Computed values

Task: estimate the PBEsol result for the (101) intermetallic Ca5Pd4Ag surface (P4/mmm) (thickness t = 6.9 Å).
Answer: work function 3.25 eV

Q: What does HSE06 give for the (111) L12 AgCu3 surface (Pm-3m) (thickness t = 8.6 Å)?
A: The work function is 4.50 eV.

Task: estimate the PBEsol result for the (110) intermetallic Ti3VFe4 surface (P4/mmm) (thickness t = 6.1 Å).
Answer: work function 4.60 eV

Q: What does r2SCAN+D3(BJ)-ATM give for the (001) surface of Ca5Pd2 (C2/c) (11.3 Å film)?
A: The work function is 2.91 eV.

Task: estimate the rVV10 result for a sheet of MoVSeTe3 (C2/m) (1 layer) (remark: doubtful).
Answer: work function 5.26 eV

Task: estimate the r²SCAN result for the (10-10) intermetallic Y6FeSn2 surface (P-62m) (thickness t = 13.9 Å) (remark: doubtful).
Answer: work function 3.20 eV

Task: estimate the PBEsol result for the (111) intermetallic WMo surface (Fd-3m) (thickness t = 7.3 Å).
Answer: work function 4.34 eV

Q: What does HSE06 give for the (001) intermetallic Pd3CuZn surface (Cmcm) (thickness t = 8.1 Å)?
A: The work function is 4.79 eV.

Task: estimate the r2SCAN+rVV10 result for the (11-20) intermetallic RuRhCoAl surface (P3m1) (thickness t = 4.1 Å).
Answer: work function 4.30 eV

Q: What does PBEsol give for the (110) C49 TiSi2 surface (Cmcm) (thickness t = 10.2 Å)?
A: The work function is 3.40 eV.
As measured, TiSi2 (Fddd) has a work function of 4.53 eV (photoemission in ultrahigh vacuum).

Q: What does HISS give for the (10-10) intermetallic GdAuSn surface (P63mc) (thickness t = 4.0 Å)?
A: The work function is 4.48 eV.

Task: estimate the HSE12s result for the (110) facet of Fe3AlSi2 (iron aluminum silicide) (P4/mmm) (thickness t = 3.9 Å) (remark: doubtful).
Answer: work function 4.47 eV

Q: What does r²SCAN give for the (001) intermetallic AuCu3Al2 surface (I41/amd) (thickness t = 17.2 Å)?
A: The work function is 4.60 eV.

Q: What does PBEsol give for the (10-11) intermetallic Ag3CuIn3 surface (P63/mmc) (thickness t = 7.6 Å)?
A: The work function is 4.13 eV.

Q: What does vdW-DF2 give for a (010)-cut slab of intermetallic Pt5Ni (roughly 12 Å in thickness, outermost Pt sites occupied by Ir)?
A: The work function is 5.96 eV.

Task: estimate the PBEsol result for the (001) facet of Pd2Ge3 (palladium germanide) (Pnma) (thickness t = 9.5 Å).
Answer: work function 4.59 eV

Task: estimate the optB88-vdW result for a (100)-cut slab of CaZn2GaSi (calcium zinc gallium silicide) (ca. 8 Å thick, in the ordered crystal's own setting).
Answer: work function 3.79 eV

Task: estimate the HSE06 result for the (100) intermetallic AgCu2Al surface (Pmmn) (thickness t = 6.4 Å).
Answer: work function 4.69 eV

Q: What does HISS give for a (001)-cut slab of intermetallic SrPtIn (~14 Å thick, indexed on the ordered crystal's axes, outermost Pt replaced by Ni)?
A: The work function is 3.37 eV.

Q: What does PBEsol give for the (110) intermetallic VMo4Ir5 surface (P4/mmm) (thickness t = 5.8 Å)?
A: The work function is 4.80 eV.

Q: What does BEEF-vdW give for the (110) intermetallic Ir4CoAl5 surface (P4/mmm) (thickness t = 6.3 Å)?
A: The work function is 5.16 eV.

Task: estimate the r²SCAN result for the (010) intermetallic Y2ScAu surface (Imm2) (thickness t = 7.6 Å).
Answer: work function 3.40 eV

Q: What does HSEsol+SOC give for the (110) intermetallic Ta5Ru surface (P4/mmm) (thickness t = 6.8 Å)?
A: The work function is 4.81 eV.

Q: What does r2SCAN+SOC give for the (110) surface of Au8Ge (I4/mmm) (12.3 Å film)?
A: The work function is 4.96 eV.